First-principles data

crystal; space group; case; theory; remark; result; experimental value
BaPbAsI; Pmm2; -; PET-OMAD-S (machine-learned potential); without LO-TO splitting; top optical phonon 172 cm⁻¹; -
GeSi4C4Sn; P3m1; +1.5% biaxial strain parallel to (0001); rev-vdW-DF2; doubtful; density of states within about 0.2 eV of the Fermi level 0.201 states/eV per atom; -
rutile-type zinc(II) fluoride; -; -; PET-OMat-S (machine-learned potential); -; volume 12.2 Å³ per atom; volume 11.56 Å³/atom (diffraction)
W3NbS4Te4; P3m1; -; r²SCAN+D3(BJ); -; "density 8.201 g/cm³; mean distance to the nearest neighbour 2.536 Å; lattice constant a 3.382 Å; lattice constant c 26.22 Å; mean distance from the Nb site to its 6 nearest neighbours 2.612 Å"; -
VCl3; -; sheet, -1.2% biaxial strain in its plane; LDA; -; "density of states within about 0.2 eV of the Fermi level 1.046 states/eV per atom; spin polarisation near the Fermi level 100 %; largest spin moment on one atom 1.706 μB"; -
LiCu4PAs2; P4/mmm; -; PET-OMAD-S (machine-learned potential); -; bulk modulus 54 GPa; -
KLaTi2O6; P4/mmm; -2% biaxial strain in the (001) plane; LDA; -; "lattice constant a 3.842 Å; lattice constant c 7.592 Å; density 5.481 g/cm³; mean distance to the nearest neighbour 2.048 Å; shortest distance from La to its first shell of neighbours 2.592 Å; longest distance from La to its first shell of neighbours 2.768 Å"; -
MnFePt2; Pmmm; -1.6% strain applied along the [010] axis; MACE-MPA-0 (machine-learned potential); -; volume 14.4 Å³ per atom; -
WS3 (tungsten(VI) sulfide); P4/nmm; -; PBE; doubtful: it relaxed to a cell whose proportions differ from the given one's by over 8%; "elastic constant C11 88.79 GPa; elastic constant C12 45.55 GPa; elastic constant C13 1.24 GPa; elastic constant C33 3.35 GPa; elastic constant C44 -0.82 GPa"; -
TaVN2; P3m1; -3% biaxial strain parallel to (0001); LAK; -; "density of states within about 0.2 eV of the Fermi level 0.253 states/eV per atom; mean Fermi velocity 2.819 10⁵ m/s"; -
InGaN2; Cm; -1.5% biaxial strain in the (010) plane; PBEsol; -; volume 13.1 Å³ per atom; -
Zn2SSe; I2_12_12_1; -; MACE-MPA-0+D3(BJ) (machine-learned potential); -; energy of formation -0.77 eV per atom; -
MgZnO2; P3m1; external pressure of 3 GPa; PBEsol; -; static permittivity 7.3; -
rock-salt AlP; Fm-3m; -; PBEsol; -; "lattice constant a 5.034 Å; density 3.017 g/cm³; mean distance to the nearest neighbour 2.517 Å"; AlP (cubic, F-43m): density 2.4 g/cm³ (300 K)
beta-GaAlO3; C2/m; -; PBE; -; mean distance from the Ga site to its 6 nearest neighbours 2.240 Å; -
Sc4Ir7Co; C2/m; -; PBEsol; -; density of states within about 0.4 eV of the Fermi level 0.837 states/eV per atom; -